Q: What does BEEF-vdW give for CsCO₃ (112̄0) in R3̄c (film 11.9 angstroms in thickness) (remark: doubtful: it includes the strain energy of another functional's geometry)?
A: The surface energy σ is 0.21 J m⁻².

Q: What does MACE-MPA-0 (machine-learned potential) give for strontium metatantalate in P3̄1m?
A: The V/N is 14.9 Å³ per atom.
When SrTa2O6 (Pnma) is measured, the volume is 13.12 Å³/atom (diffraction).

Q: What does optB88-vdW give for MnMgRb₂F₆ in P4/mmm (remark: not the ground state)?
A: The maximum spin magnetic moment on a single atom is 4.595 μB.

Q: What does optB88-vdW give for AuAgAsPO₄ in Pm (remark: doubtful: it includes the strain energy of another functional's geometry)?
A: The AgAuP₂O₄–AgAuAs₂O₄ mixing energy (Pm endmembers as reference) is 20.37 meV atom⁻¹.

Q: What does r2SCAN give for Fe substituting for Pt (site 5 of 7) in Pt7Ag5 in Cm (1 in 21)?
A: The lattice parameter a is 9.332 Å, the cell parameter along the b axis is 2.784 Å, the lattice parameter c is 14.91 Å, the avg. dopant–NN distance (12 neighbors) is 2.799 Å and the lattice volume change on a per-atom basis is -0.212 %.

Q: What does r2SCAN give for SrAuZn3 in I4mm?
A: The mean density of states in a window of roughly ±0.2 eV centred on EF is 0.489 states/eV per atom.

Q: What does PBEsol give for yttrium(III) oxide in R3̄c?
A: The Hill shear modulus is 64.67 GPa, the Young's modulus (Voigt–Reuss–Hill average) is 169.2 GPa, the stiffness matrix element C11 is 269.8 GPa, the stiffness matrix element C12 is 136.8 GPa, the stiffness matrix element C13 is 94.69 GPa and the stiffness matrix element C33 is 177.3 GPa.
In experiments on Y2O3 (Ia-3), the shear modulus is 67 GPa and the Young's modulus is 173 GPa (polycrystal, 293 K).

Task: estimate the r2SCAN+SOC result for a neutral Ta vacancy (next to 2 C and 1 N) in Ta4CN in C2/m (36-atom cell, from the pure elements) (remark: doubtful: it includes the strain energy of another functional's geometry).
Answer: formation energy 3.60 eV